Calculated properties

Ni5Al in Cmmm, uniaxial strain ∥ [001]: -1.5% by DFT (LDA) -> density of states within about 0.2 eV of the Fermi level 1.190 states/eV per atom, spin polarisation near the Fermi level -42.86 %, largest spin moment on one atom 0.262 μB
Ba2Zn2Al in Immm by DFT (r2SCAN) -> density of states within about 0.2 eV of the Fermi level 0.626 states/eV per atom
MgScAg2 in Fm-3m by DFT (LDA) -> density of states within about 0.2 eV of the Fermi level 0.633 states/eV per atom, mean Fermi velocity 5.384 10⁵ m/s
L10 FePt in P4/mmm, uniaxial strain ∥ [100]: +2% by r2SCAN+SOC -> density of states within about 0.2 eV of the Fermi level 0.648 states/eV per atom, largest spin moment on one atom 3.265 μB, largest orbital moment on one atom, in size 0.061 μB; vs observed: FePt (P4/mmm): ordered moment 2.8 μB (for Fe, by neutron diffraction, on a bulk sample)
BaIr2Pd in R3m by hybrid DFT (HSE06) -> density of states within about 0.2 eV of the Fermi level 0.765 states/eV per atom, mean Fermi velocity 3.184 10⁵ m/s
Sc2CS in P6_3/mmc by DFT-PBEsol -> density of states within about 0.2 eV of the Fermi level 0.078 states/eV per atom
Pd5Hf in Cmmm by DFT (r2SCAN) -> density of states within about 0.2 eV of the Fermi level 0.358 states/eV per atom
LaO2 in Fm-3m by AM05 -> density of states within about 0.2 eV of the Fermi level 1.893 states/eV per atom, mean Fermi velocity 1.656 10⁵ m/s
V5Si in R-3m by DFT (r2SCAN) (remark: doubtful: the cells may differ in a second way, such as a distortion that only some of them made, so their differences needn't come from the stated change) -> density of states within about 0.2 eV of the Fermi level 0.878 states/eV per atom
Zr2PdSb3 in P-4m2, (001) biaxial strain, ε = +1.5% by MS-B86bl -> density of states within about 0.2 eV of the Fermi level 0.546 states/eV per atom, energy relative to the unstrained cell 4.968 meV/atom, mean in-plane stress, positive in tension 2.316 GPa
Hf2Ta3N4 in P-3m1 by DFT (r2SCAN) -> density of states within about 0.2 eV of the Fermi level 0.327 states/eV per atom
HgAt in F-43m, on the lattice of AgAt by DFT-PBEsol -> density of states within about 0.2 eV of the Fermi level 0.574 states/eV per atom, mean Fermi velocity 5.109 10⁵ m/s